Calculated properties

compound	space group	case	expt.	functional	result
Cu2K2GeSe4	Ibam	-	-	r²SCAN+rVV10	formation energy -0.7 eV/atom
Zr6O2N	Pnnm	(011) surface	-	DFT (r2SCAN)	workfunction 3.0 eV
ZnAl2S4	Fd-3m	-	volume = 17.88 Å³/atom (diffraction)	DFT (r2SCAN)	atomic volume 18 Å^3/atom
Mg3N2	Ia-3	-	-	derived from HSE06, and from the study of doping limits (r²SCAN, against HSE06's band edges)	doping-limit window width 3.30 eV
Cs3CoBr5	I4/mcm	-	volume = 37.39 Å³/atom (diffraction)	r²SCAN+rVV10	atomic volume 38 Å^3/atom
ordered AlTe0.5S2.5	P1	-	-	G0W0 with spin-orbit coupling	calculated E_gap 3.0 eV
delta′-SrSiO3	P21/c	interstitial Ni	-	the study of a defect (r²SCAN, against HSE06's band edges)	energy to form the interstitial from its elemental reservoir at a mid-gap Fermi level 2.76 eV
ordered Mg0.5Cd0.5GeAs2	I-4	point defect Cl_{i}	-	r²SCAN+rVV10, against HSE06's band edges	donor level below the CBM 0.31 eV; acceptor ionization energy 1.01 eV; ionisation energy of the defect's deepest level with respect to the closer band edge 0.31 eV
ordered Mg0.75Hg0.25Te	I-42m	against: water	-	G₀W₀@r²SCAN	calculated G₀W₀ quasiparticle band gap 2.81 eV
CaBa2O3	P-3m1	(10-12) surface plane	-	r²SCAN+rVV10	EA (semi-local DFT) 0.99 eV; semilocal ionization energy 3.63 eV
TlPt	P63/mmc	-	-	DFT (r2SCAN)	formation energy -0.2 eV/atom
CuHf2Si2	C2/m	(0 0 1) surface plane	-	learned potential, on a structure that it relaxed and DFT didn't	ML-potential ΔE_ads(CO) on the ML-relaxed, not DFT-relaxed, structure -0.99 eV
Pb15Zr16RuO48	P1	(10-1) surface	-	DFT (r2SCAN)	surface formation energy 0.8 J/m²
Rh2CrIn	Fm-3m	-	-	DFT (r2SCAN)	calculated E_gap 0.0 eV
Cu15Ni	P-6m2	point defect C_{i}	-	DFT (r2SCAN)	binding energy of an extra carbon atom to the host lattice -1.80 eV; volume occupied by a single inserted C atom 9.1 Å3; change in total magnetic moment of the cell on adding one C atom 0.00 μB
Ta4W2Mo3	P-3m1	-	-	DFT (r2SCAN)	formation energy -0.2 eV/atom